Computed values

Crystal & Symmetry & System & experimental value & Method & Remark & Result \\
\hline
LaGa₄Al & Cmcm, no. 63 & - & - & PBEsol & - & formation energy -0.37 eV per atom \\
Rh₃CoRu₄ & P2/m, no. 10 & - & - & PBEsol & - & volume 13.0 Å³ per atom \\
Pt4Ag & - & (101) film, about 10 Å thick ({531} on the underlying cubic axes) & - & LDA & - & density of states within about 0.2 eV of the Fermi level 1.569 states/eV per atom \\
Ga3Al2NP4 & Cm & (010) surface, 3.7 Å film & - & HISS & doubtful: it includes the strain energy of another functional's geometry & surface energy 0.68 J/m² \\
RbCrCl₃ & P1̄, no. 2 & V_Cr⁰ center (4-fold site), 30-atom simulation cell, with respect to the elemental phases & - & HSE06 & not the ground state & formation energy 1.74 eV \\
(1 0 0)-oriented Na₂ZnSiSe₄ surface & I4̄, no. 82 & slab thickness = 6.7 Å & - & HISS & - & electron affinity 2.99 eV \\
perovskite LuGaO3 & Pnma & (001) surface, 10.3 Å film & - & r2SCAN+rVV10 & - & surface energy 1.92 J/m² \\
(112̄0)-oriented IrRhZn₄Si₂ surface & P6̄m2, no. 187 & slab thickness = 8.1 Å & - & r2SCAN+SOC & doubtful: it includes the strain energy of another functional's geometry & surface energy 1.52 J/m² \\
CdGa4Bi4S & R3m & - & - & PET-OMAD-S (machine-learned potential) & - & volume 30.3 Å³ per atom \\
La2AlGaO6 & P21/c & - & - & HSE06 & - & calculated band gap 5.41 eV \\
(1 1 0)-oriented MoRu₂ surface & C2/m, no. 12 & slab thickness = 7.8 Å & - & PET-OMat-S (machine-learned potential) & - & surface energy 2.84 J/m² \\
IrRhCuSi & F4̄3m, no. 216 & Cu_Rh⁰ center, 32 atoms/cell & - & r2SCAN & - & mean outward shift of the defect site's first shell of neighbours -0.009 Å; largest shift of a host atom 0.059 Å \\
delta′-SrSiO3 & P21/c & B substituting for Si (site 1 of 2), 1 in 8 & - & PBEsol & - & calculated widest gap near the Fermi level 4.164 eV; calculated gap between filled and empty levels 0.557 eV \\
BeCd₃S₄ & I4̄2m, no. 121 & Br_S center, x_Br = 5% & - & PBEsol+D3(BJ) & - & calculated widest gap near the Fermi level 1.502 eV; calculated gap between filled and empty levels 0.000 eV \\
CsCu₅Se₃ & Pmma, no. 51 & - & volume 20.49 Å³/atom (300 K, diffraction) & PBEsol & - & volume 19.8 Å³ per atom \\
SbAsTe₃ & C2/m, no. 12 & two-dimensional structure, layer number N = 1 & - & r2SCAN+D4 & - & ionization potential 4.77 eV \\
Sr4RhAu & P4/mmm & - & - & r2SCAN & - & calculated band gap 0.00 eV \\
La₃AuAl₃Si₂ & P31m, no. 157 & Al_Si⁰ center, 27-atom simulation cell, with respect to the elemental phases & - & r2SCAN & - & formation energy 0.50 eV \\
Sn₄AsTe₂S & P2/m, no. 10 & Snᵢ⁰ center, 32-atom simulation cell, with respect to the elemental phases & - & HSE06 & doubtful: it includes the strain energy of another functional's geometry & formation energy 1.18 eV \\
NbPd & - & (101) surface slab, around 9 Å thick, {111} surface in the parent cubic setting, substitutional Ta on the outermost Nb sites & - & r2SCAN & - & density of states within about 0.2 eV of the Fermi level 0.888 states/eV per atom \\
Mg₃Sc₄Ru & P4/mmm, no. 123 & Arᵢ⁰ center, 32 atoms/cell & - & LDA & - & density of states within about 0.4 eV of the Fermi level 0.863 states/eV per atom \\
CdZn4S3Te2 & Imm2 & (010) surface, 8.1 Å film & - & HSE06 & - & surface energy 0.30 J/m² \\
CsMg₂Cd₂As₃ & P4mm, no. 99 & V_As⁰ center (next to 4 Mg), 32-atom simulation cell, with respect to the elemental phases & - & MACE-MPA-0 (machine-learned potential) & - & formation energy 2.54 eV \\
ZrNi₂Ga & - & (110) surface slab, ≈8 Å thick, Ga → In substitution at the outermost Ga sites & - & AM05 & - & work function 3.54 eV \\
ZrSn2O6 & P-31m & neutral Sn interstitial, 27-atom cell, from the pure elements & - & HSE06 & doubtful: it includes the strain energy of another functional's geometry & formation energy 6.26 eV \\
BaIr2BAs & I4mm & - & - & PBEsol & - & lowest optical phonon at the zone centre (negative if imaginary) 83.37 cm⁻¹ \\
ordered Ge₀.₃₁₂₅Si₀.₆₈₇₅ & Cm, no. 8 & V_Ge⁰ center (site 2 of 5), supercell size: 32 atoms, chemical potential limit: Ge-rich & - & HSE06 & doubtful: it includes the strain energy of another functional's geometry & formation energy 3.92 eV \\
Fe7Ni2 & P-3m1 & - & - & r2SCAN-L & - & net magnetic moment 2.24 μB per atom \\
Cd4MgZnS6 & P1 & - & - & PET-OMat-S (machine-learned potential) & - & bulk modulus 56 GPa \\
(0 0 1)-oriented Hf₂Mo₂C₃ surface & C2/m, no. 12 & slab thickness = 15.6 Å & - & HSE06 & - & density of states within about 0.2 eV of the Fermi level 0.333 states/eV per atom \\
1T-SiTe2 & P-3m1 & Re substituting for Si, 1 in 9 & - & OFR2 & doubtful: it includes the strain energy of another functional's geometry & substitution energy 0.03 eV \\
Ti₄CuGa₅ & P4/m, no. 83 & - & - & PET-OMAD-S (machine-learned potential) & - & volume 14.8 Å³ per atom \\